Simulation summary

- Sb$_{2}$TeSe$_{2}$ (R3m): r2SCAN+rVV10 total magnetic moment per atom 0.00 μ_B/atom
- MgZr(BO$_{3}$)$_{2}$ (R$\bar{3}$): r2SCAN total magnetic moment per atom 0.00 μ_B/atom
- MoPt2-type VPt2 (Immm): r2SCAN total magnetic moment per atom 0.00 μ_B/atom
- Cu$_{3}$PSe$_{4}$ (Pmn2$_{1}$): r2SCAN mean atomic volume 20.4 A^3/atom [measured: volume = 20.39 Å³/atom (diffraction)]
- Cu3AsS4 (P-43m): r2SCAN bulk modulus K 23 GPa
- Zr$_{3}$NiO (Cmcm): r2SCAN+rVV10 rigidity modulus 77 GPa, tensile modulus 201 GPa
- ZnCrO$_{4}$ (Cmcm): HSE06 theoretical E$_{g}$ (direct) 3.38 eV
- Ca7ZnV8O16 (C2/m): HSE06 enthalpy of formation -2.62 eV/atom
- Ti3O4F (C2/m), (110) surface: r2SCAN surface energy σ 0.78 J/m2
- GeSiSe$_{3}$ (P2$_{1}$/c): the study of doping limits (r2SCAN+rVV10, against HSE06's band edges) E$_{F}$ − E$_{V}$ at the p-type doping limit 0.33 eV, n-type doping limit (E$_{CBM}$ − E$_{F}$) 0.94 eV
- BiTeI (P3m1): HSE06+D3 theoretical E$_{g}$ (direct) 1.56 eV, theoretical band gap including spin-orbit coupling 0.24 eV, ρ 7.21 g/cm^3, energy above the convex hull of competing phases -21 meV atom⁻¹ [measured: band gap = 0.36 eV (trigonal polar layered, optical spectroscopy), density = 6.91 g/cm³; BiTeI (P-3m1): band gap = 0.38 eV]
- MnFe$_{6}$Co$_{5}$ (Cmmm), single scandium impurity atom: r2SCAN E$_{sol}$(Sc) 0.33 eV, Sc solution enthalpy at saturation 0.81 eV, Sc-induced volume change per dopant atom 7.3 Å³
- CuCd$_{2}$GaTe$_{4}$ (I$\bar{4}$), (101)-oriented surface: r2SCAN+rVV10 (remark: may be polar) surface energy σ 0.60 J/m2
- Ba$_{3}$Ta$_{4}$NbO$_{15}$ (P4/mbm): r2SCAN enthalpy of formation -3.24 eV/atom
- ScRuP (Pnma), (101)-oriented surface: r2SCAN work function φ 3.26 eV
- KNa$_{2}$GdI$_{6}$ (C2): r2SCAN+rVV10 theoretical band gap 2.68 eV